{"compound": "Al2BP2As", "space_group": "P3m1, no. 156", "system": "(10-10)-plane biaxial strain: -1%", "method": "GW (G0W0 from r2SCAN)", "calculated minimum direct band gap [eV]": 2.204}
{"compound": "Cs2YbCl4", "space_group": "I4/mmm, no. 139", "method": "HSE", "calculated minimum direct band gap [eV]": 2.772}
{"compound": "BaMgBiF", "space_group": "P4/nmm, no. 129", "system": "under biaxial strain of +2% in the (001) plane, other dimensions fixed", "experimental value": "unstrained BaMgBiF (LaOAgS-type (1111) tetragonal, P4/nmm): band gap = 0.9 eV (powder, diffuse reflectance)", "method": "HSE", "calculated minimum direct band gap [eV]": 1.516}
{"compound": "AgCuZnGeTe4", "space_group": "I-4", "system": "+0.75% biaxial strain in the (001) plane", "method": "HSE", "remark": "doubtful", "calculated minimum direct band gap [eV]": 0.406}
{"compound": "InGa2N3", "space_group": "P3m1, no. 156", "system": "lattice parameters set to InAl2N3 values", "method": "SCAN0", "calculated minimum direct band gap [eV]": 2.854}
{"compound": "ordered Cd0.5Mg0.5S", "space_group": "Pmn21, no. 31", "system": "+2.4% [001] uniaxial strain, lateral dimensions fixed", "method": "optB88-vdW", "calculated minimum direct band gap [eV]": 1.784}
{"compound": "Li3H2F", "space_group": "P-3m1, no. 164", "method": "WC", "calculated minimum direct band gap [eV]": 4.166}
{"compound": "Al3P2Sb", "space_group": "I-4m2, no. 119", "system": "lattice parameters set to Al3P2As values", "method": "HSE", "calculated minimum direct band gap [eV]": 1.782}
{"compound": "CdS", "space_group": "P63mc, no. 186", "system": "P = 1.5 GPa", "experimental value": "CdS (zincblende, F-43m) at ambient pressure: band gap = 2.4 eV (300 K, direct)", "method": "PBE0", "calculated minimum direct band gap [eV]": 2.894}
{"compound": "K2InScS4", "space_group": "P-3m1, no. 164", "method": "GGA-PBEsol", "calculated minimum direct band gap [eV]": 2.120}
{"compound": "CuAlTe2", "space_group": "Pm, no. 6", "experimental value": "CuAlTe2 (chalcopyrite, I-42d): band gap = 2.06 eV (300 K)", "method": "DD-PBE0", "calculated minimum direct band gap [eV]": 1.534}
{"compound": "CdBe4S4Se", "space_group": "I-4m2", "method": "HSE", "calculated minimum direct band gap [eV]": 3.749, "hole effective mass m_h* harmonically averaged over directions [m0]": 0.502}
{"compound": "MgHfN2", "space_group": "R-3m", "method": "DD-PBE0", "calculated minimum direct band gap [eV]": 3.284}
{"compound": "ordered Si0.5Ge0.5", "space_group": "C2/m, no. 12", "system": "P = 2 GPa", "method": "HSE12", "calculated minimum direct band gap [eV]": 1.595}
{"compound": "ZrPtGe", "space_group": "F-43m", "system": "-1.5% biaxial strain in the (001) plane", "method": "DD-r2SCANH", "calculated minimum direct band gap [eV]": 2.381}
{"compound": "ScGaN2", "space_group": "R3m", "method": "PBEsol0", "calculated minimum direct band gap [eV]": 3.932}
{"compound": "Cs3LaIn2S6", "space_group": "Cm, no. 8", "method": "DD-r2SCANH", "calculated minimum direct band gap [eV]": 3.673}
{"compound": "GeSi2", "space_group": "P-3m1, no. 164", "system": "(0001)-plane biaxial strain: +3%", "method": "GFN1-xTB (tight binding)", "calculated minimum direct band gap [eV]": 0.442}
{"compound": "CaGaH5", "space_group": "P21, no. 4", "system": "(001)-plane biaxial strain: +2%", "method": "GGA-PBEsol", "calculated minimum direct band gap [eV]": 2.609}
{"compound": "Cs2AgCl7", "space_group": "I4/mmm, no. 139", "system": "+2.4% uniaxial deformation along [001]", "method": "HSE", "calculated minimum direct band gap [eV]": 1.867}
{"compound": "Na2CuAg3Cl6", "space_group": "C2, no. 5", "method": "SCAN+rVV10", "calculated minimum direct band gap [eV]": 1.256}
{"compound": "SrMg2Sb2", "space_group": "I4/mmm", "method": "HSE", "calculated minimum direct band gap [eV]": 1.378, "median of the energy distribution of optical transitions [eV]": 3.756}
{"compound": "Cs2Al2As2S", "space_group": "C2/m, no. 12", "system": "P = 6 GPa", "method": "HSE", "calculated minimum direct band gap [eV]": 2.385}
{"compound": "Cs3FI2", "space_group": "P-3m1, no. 164", "system": "lattice parameters set to Cs3FBr2 values", "method": "r²SCAN", "calculated minimum direct band gap [eV]": 4.692}
{"compound": "IrSbTe", "space_group": "Pca21, no. 29", "method": "r²SCAN", "calculated minimum direct band gap [eV]": 1.071}
{"compound": "Na2BiInTe4", "space_group": "P2/m, no. 10", "method": "r²SCAN", "calculated minimum direct band gap [eV]": 0.735}
{"compound": "Rb3TeH", "space_group": "Pm-3m, no. 221", "method": "HSE", "calculated minimum direct band gap [eV]": 3.409}
{"compound": "K3ClBr2", "space_group": "P-3m1, no. 164", "system": "P = 1 GPa", "method": "HSE", "calculated minimum direct band gap [eV]": 5.875}
{"compound": "MgZn5S2Se4", "space_group": "Cm", "system": "-1.5% uniaxial strain along [001]", "method": "HSE03", "calculated minimum direct band gap [eV]": 2.587}
{"compound": "MgBeGe2As4", "space_group": "I-4, no. 82", "system": "lattice parameters set to MgBeGe2P4 values", "method": "HSE", "calculated minimum direct band gap [eV]": 1.540}
{"compound": "LiScAuTl", "space_group": "F-43m, no. 216", "method": "SCAN0", "calculated minimum direct band gap [eV]": 2.075}
{"compound": "Pb3ZnSTe3", "space_group": "R3m", "method": "r²SCAN", "calculated minimum direct band gap [eV]": 0.838}